First-principles data

crystal; symmetry; system; functional; computed bandgap energy [eV]; experiment
nickel trialuminide; No. 47; (001) in-plane biaxial strain of -0.8%; WC; 0.00; unstrained NiAl3 (Pnma): band gap 0 eV (metallic, no gap)
sodium titanium disulfide; No. 164; under 10 GPa pressure; GGA-PBEsol; 0.00; -
HfZrTi2S4Se4; No. 12; under 3 GPa pressure; rVV10; 0.00; -
TiV3SSe7; No. 6; -; PBEsol+DMFT; 0.00; -
In3Ga2As2Sb3; No. 5; -; evGW0@r²SCAN; 0.55; -
Ba2Zn4Si3GeO14; No. 6; -; DD-PBE0; 6.47; -
NiCo3Ge3Si; No. 146; (10-10) in-plane biaxial strain of -1.6%; HSE12s; 0.00; -
C14H14Cl2N2O4Pt; No. 15; under 6 GPa pressure; DD-r²SCANH; 4.46; -
La2NiAlO6; R-3; spins alternating (0001) planes; HSE06; 0.00; -
Bi2Se2Te; R3m; +2% biaxial strain in the (0001) plane; evGW0@r²SCAN; 0.62; unstrained Bi2Se2Te (alloy, R-3m): band gap 0.25 eV (ARPES at 10-80 K)
Sc2ZnCoGa4; Amm2; -; AM05; 0.00; -
La3In3Se2S4; P1; -; HSE06; 1.57; -
Ag3CuS2; No. 88; (001) in-plane biaxial strain of +1.6%; GGA-PBEsol; 1.01; unstrained Ag3CuS2 (jalpaite, I41/amd): band gap 1.05 eV (298 K, direct)
chromium diboride; No. 166; +2.4% biaxial strain in (10-10), no Poisson relaxation; GGA-PBEsol; 0.00; unstrained CrB2 (P6/mmm): band gap 0 eV (a metal, no gap)
Mo2TiS2Se4; P-3m1; on the lattice of Hf2TiS2Se4; HSE06; 0.00; -
AuAs3O8; No. 12; -; PBEsol+U; 0.71; -
PbNb6S16; Amm2; -; HSE06; 0.00; -
Hf5ZrSe8; P1; +0.5% uniaxial strain along [001]; MVS; 0.00; -
ZnLa2MnO6; No. 148; -; HSE06; 3.35; -
ScGaN2; No. 8; cell parameters taken from ScAlN2; LDA; 0.66; -
Rh7Sn3; No. 12; -; TASK; 0.00; -
LaCoGa6; P4/mmm; -; LDA; 0.00; -
Pt3NiGe4; No. 6; -; r²SCAN+rVV10; 0.00; -
kesterite copper cadmium germanium selenide; -; -; WC; 0.00; Cu2CdGeSe4 (tetragonal stannite, I-42m): band gap 1.2 eV (single crystal, 300 K, optical absorption)
Ag3VO4; Imm2; -; r²SCANh; 1.49; -
ZrTiC; R3m; -; r²SCAN; 0.00; -
Co4Al3Ge; No. 123; under 10 GPa pressure; GGA-PBEsol; 0.00; -
SbGaO3; No. 160; -; vdW-DF-cx; 2.33; -
Li2Ga3AlIn2; No. 71; -; HSE06; 0.00; -
Ti2SnMoS8; No. 25; -; rev-vdW-DF2; 0.00; -
lithium trichlorostannate; No. 6; -; r²SCAN; 3.54; -
perovskite yttrium orthoscandate; -; ε = -3% along [001], all other strain components zero; GGA-PBEsol; 4.61; YScO3 (phase not stated): band gap 5.8 eV (film, co-sputtered on Ge)